{"compound": "YCl3 (yttrium chloride)", "space_group": "#12", "method": "PBE+D3(BJ)", "volume [Å3/atom]": 30, "experimental value": "volume = 31.05 Å³/atom (diffraction)"}
{"compound": "(100)-oriented ordered NiGe0.5Si0.5 surface", "space_group": "#4", "system": "4.7-Å-thick slab", "method": "PW91", "remark": "doubtful: it includes the strain energy of another functional's geometry", "surface energy per unit area [J m⁻²]": 0.8}
{"compound": "ZrCuSiP", "space_group": "#129", "system": "V_Si⁰, 32-atom supercell, referenced to the pure elements", "method": "PET-OMat-S (machine-learned potential)", "energy of formation [eV]": 2.0}
{"compound": "Sb2SeTe2", "system": "sheet", "method": "DFT (r2SCAN)", "remark": "doubtful", "ionisation energy [eV]": 5.6}
{"compound": "(001)-oriented RuRh surface", "space_group": "#12", "system": "4.6-Å-thick slab", "method": "DFT (PBE)", "surface energy per unit area [J m⁻²]": 2.5}
{"compound": "Bi2Sb2Se3Te3", "space_group": "C2/m", "system": "sheet, 2 layers", "method": "HSE06@PBE", "ionisation energy [eV]": 5.1}
{"compound": "CaZrO3", "space_group": "P3m1", "system": "neutral O interstitial, under +2% of biaxial strain in the (0001) plane (on the ordered crystal's own axes), 30-atom cell", "method": "HSE06@PBE", "calculated widest gap in the density of states around E_F [eV]": 5.189, "calculated electronic gap between occupied and empty levels [eV]": 5.189}
{"compound": "ScYN2", "space_group": "#123", "method": "vdW-DF-C09", "remark": "doubtful: it includes the strain energy of another functional's geometry", "ΔH_f [eV/atom]": -2.2}
{"compound": "3C-silicon carbide", "space_group": "#216", "method": "TASK", "calculated widest gap in the density of states around E_F [eV]": 1.979, "calculated electronic gap between occupied and empty levels [eV]": 1.979, "experimental value": "band gap = 2.36 eV (3C, 298 K)"}
{"compound": "NiPdGeSi", "space_group": "#6", "method": "DFT (PBEsol)", "average bond length from Ni to its 10 closest atoms [angstrom]": 2.598, "average bond length from Pd to its 10 closest atoms [angstrom]": 2.611}
{"compound": "ordered Hf0.5Zr0.5O2", "space_group": "#7", "method": "MACE-MPA-0+D3(BJ) (machine-learned potential)", "mixing enthalpy with respect to Pca21 HfO2 and Pca21 ZrO2 [meV atom⁻¹]": 2.353}
{"compound": "CeLaH4", "space_group": "#166", "system": "Sr_Ce, doped with 25% strontium", "method": "LAK", "remark": "doubtful: the cells may be in different spin or electronic states, so their differences needn't come from the stated change", "N(E) within ~0.4 eV of E_F [states/eV per atom]": 0.325, "spin polarisation of the electronic states near the Fermi level [%]": 18.89, "net spin magnetic moment per cell [Bohr magnetons]": 3.889, "max. atomic spin moment m_s [Bohr magnetons]": 1.062}